First-principles data

Task: estimate the SevenNet-l3i5 (machine-learned potential) result for Ta2NbP3 (P-62m).
Answer: volume 16.0 Å³/atom

Task: estimate the DFT-PBE result for MgSiN2 (R3m, rhombohedral) (+3% biaxial strain in the (0001) plane).
Answer: (0001) out-of-plane strain -0.983 %

Q: What does revTPSS give for W3MoS8 (Imm2, orthorhombic) (-1% uniaxial strain along [100])?
A: The calculated band gap E_g is 0.86 eV.
As measured, Mo0.25W0.75S2 (alloy, P63/mmc) has a band gap of 2.27 eV (1 layer, 300 K, scanning tunnelling spectroscopy).

Q: What does DFT-PBE give for FeCo2Sn3 (Cmmm) (remark: doubtful; without LO-TO splitting)?
A: The ω_max(Γ) is 251 cm-1.

Task: estimate the DFT (LDA) result for wolframite-type MgWO4 (+1.6% biaxial strain in the (100) plane).
Answer: calculated band gap E_g 3.22 eV
As measured, unstrained MgWO4 (wolframite, P2/c) has a band gap of 4.06 eV (direct, optical absorption).

Q: What does PET-OMat-S (machine-learned potential) give for Mn2AlB2 MAB phase (Cmmm) (-2.4% uniaxial strain along [100])?
A: The strain energy E_s is 6.458 meV/atom and the stress along the uniaxial loading direction (positive for tension) is -9.546 GPa.

Task: estimate the Stillinger-Weber (force field) result for Hg3SeTe2 (P3m1, trigonal).
Answer: compression modulus 45 GPa

Q: What does DFT-PBE give for MnFe2Ni3P2 (C2, monoclinic)?
A: The cell length a is 12.71 Å, the b is 4.413 Å, the unit cell dimension c is 9.000 Å and the β (conventional cell) is 134.9 deg.